1. alpha-Zr2N2S, -1% equibiaxial strain in (0001): DFT-PBE volume 14.6 Å³ per atom [measured: unstrained Zr2N2S (P-3m1): volume 14.43 Å³/atom (diffraction)]
2. lanthanum(III) iodide (space group P63/m): DFT-PBE volume 41.4 Å³ per atom
3. ZrV (space group Pm-3m): DFT-PBEsol volume 17.8 Å³ per atom
4. TlSbTe2 (space group R-3m): DFT-PBEsol volume 32.4 Å³ per atom [measured: volume 32.93 Å³/atom (diffraction)]
5. AlRh3Y (space group Pm-3m): DFT (LDA) volume 17.3 Å³ per atom
6. Pt2Si3 (space group P-3m1): DFT-PBEsol volume 15.8 Å³ per atom
7. face-centered cubic titanium, external pressure of 12 GPa: MEAM (force field) volume 16.1 Å³ per atom [measured: Ti (P63/mmc) at ambient pressure: volume 17.66 Å³/atom (diffraction)]
8. antifluorite sodium monosulfide (space group Fm-3m), +2% equibiaxial strain in (001): DFT-PBEsol volume 23.5 Å³ per atom [measured: unstrained Na2S (Fm-3m): volume 23.39 Å³/atom (diffraction)]
9. Mg2CaAs2 (space group P-3m1): PET-MAD-S 1.6 (machine-learned potential) volume 23.3 Å³ per atom [measured: volume 23.26 Å³/atom (diffraction)]
10. SnGe (space group P-3m1): DFT (LDA) volume 27.7 Å³ per atom
11. α-elemental tin (space group Fd-3m), +2.4% equibiaxial strain in (111): r2SCAN+rVV10 volume 36.1 Å³ per atom [measured: unstrained Sn (Fd-3m): volume 34.19 Å³/atom (diffraction)]
12. hexagonal diamond Si (space group P63/mmc), +3% biaxial strain in the (10-10) plane: GFN1-xTB (tight binding) volume 23.0 Å³ per atom [measured: unstrained Si (Fd-3m): volume 20.02 Å³/atom (298 K, diffraction)]